DFT results

Crystal; Symmetry; Theory; Result; observed
perovskite FeTiO3; No. 62; r²SCAN+U; "maximum on-site magnetic moment 3.42 μB; magnetic polarization J 0.00 T; lowest energy among non-FM spin configurations, referenced to FM -18 meV per magnetic atom"; FeTiO3 (ilmenite, R-3): ordered moment = 4 μB (for Fe)
RaPbCl6; No. 148; r²SCAN+rVV10; "mean Li half-cell voltage on discharge to 1.5 V 3.09 V; gravimetric Li capacity (1.5 V lower cut-off) 166 mAh/g; volume change on Li uptake down to 1.5 V 17 %"; -
K4Co3FeO8; No. 81; r²SCAN+U; "theoretical density 3.58 g/cm³; formation energy ΔEcp relative to the most competing phases 13 meV/atom"; -
wurtzite MnO; -; PBE; "theoretical density 4.62 g/cm³; formation energy ΔEcp relative to the most competing phases 38 meV/atom; cohesive energy 4.88 eV atom⁻¹"; MnO (Fm-3m): density = 5.39 g/cm³ (single crystal, 298 K), cohesive energy = 915.1 kJ/mol, or 4.742 eV per atom (enthalpy of atomisation at 298 K)
RbSrCl3; No. 62; r²SCAN+rVV10; "theoretical density 2.84 g/cm³; formation energy ΔEcp relative to the most competing phases 33 meV/atom; cohesive energy 4.00 eV atom⁻¹"; -
K2Sr(SeO4)2; R-3m; r²SCAN; enthalpy of formation -1.7 eV atom⁻¹; -
MoN; No. 160; r²SCAN; "theoretical density 9.10 g/cm³; cohesive energy 5.64 eV atom⁻¹; DOS at EF 0.53 per eV per atom"; MoN (hexagonal): density = 9.18 g/cm³ (theoretical density)
ordered Mg0.25Zn0.75S; No. 121; r²SCANh; "theoretical minimum direct band gap 3.65 eV; theoretical density 3.56 g/cm³; formation energy ΔEcp relative to the most competing phases 17 meV/atom"; Mg0.25Zn0.75S (alloy, P63mc): band gap = 3.95 eV (film, 300 K, optical transmission)
LaCo5P3; Cmcm; r²SCAN; "maximum on-site magnetic moment 0.92 μB; magnetic polarization J 0.32 T; absolute DOS spin polarization at EF 32 %"; -
Na3TaS4; No. 217; r²SCAN; magnetization M 0.0 μ_B/atom; -
pyrite-type OsS2; -; PBE; volume per atom 15 Å3/atom; volume = 14.79 Å³/atom (diffraction)
Li9Sn; No. 88; r²SCAN; enthalpy of formation -0.2 eV atom⁻¹; -